tiemannite (HgSe) was studied in r²SCAN+rVV10, where its modulus of rigidity equals 13 GPa and its Young's modulus (Y) equals 35 GPa. When it is measured, the shear modulus is 14.8 GPa (isotropic average of measured elastic constants). Within r2SCAN, perovskite CdSnO3 is found to have a modulus of rigidity of 83 GPa and a Young's modulus (Y) of 216 GPa. Within r2SCAN, TaV3C in C2/m is found to have a modulus of rigidity of 100 GPa and a Young's modulus (Y) of 260 GPa. Within r²SCAN+rVV10, In4Sb3Se in I-42m is found to have a modulus of rigidity of 10 GPa and a Young's modulus (Y) of 28 GPa. Cu4S3I in Pmn2_1 was studied in r²SCAN+rVV10, where its modulus of rigidity equals 18 GPa and its Young's modulus (Y) equals 50 GPa. Within r2SCAN, Lu7Nb8VC16 in P-1 is found to have a modulus of rigidity of 175 GPa and a Young's modulus (Y) of 416 GPa. Ag2ZnSiSeS3 in Cm was studied in r2SCAN, where its modulus of rigidity equals 21 GPa and its Young's modulus (Y) equals 56 GPa. Within r2SCAN, ErUN2 in P4/mmm is found to have a modulus of rigidity of 123 GPa and a Young's modulus (Y) of 300 GPa. Ta4NbW4 in I4/mmm was studied in r2SCAN, where its modulus of rigidity equals 69 GPa and its Young's modulus (Y) equals 189 GPa. La3Pd4P4 in Immm was studied in r2SCAN, where its modulus of rigidity equals 58 GPa and its Young's modulus (Y) equals 149 GPa. ZrAuAl in Pnma was studied in r2SCAN, where its modulus of rigidity equals 64 GPa and its Young's modulus (Y) equals 167 GPa. NiCd2In in P63/mmc was studied in r²SCAN+rVV10, where its modulus of rigidity equals 35 GPa and its Young's modulus (Y) equals 92 GPa. Within r²SCAN+U+rVV10, Sr2MoO4 in Cmce is found to have a modulus of rigidity of 55 GPa and a Young's modulus (Y) of 145 GPa. Within r2SCAN, TiTaO4 in I41md is found to have a modulus of rigidity of 100 GPa and a Young's modulus (Y) of 261 GPa. TiZn3Ga3 in R-3m was studied in r2SCAN, where its modulus of rigidity equals 54 GPa and its Young's modulus (Y) equals 135 GPa. Within r2SCAN, MnIrO4 in I4_1md is found to have a modulus of rigidity of 112 GPa and a Young's modulus (Y) of 294 GPa.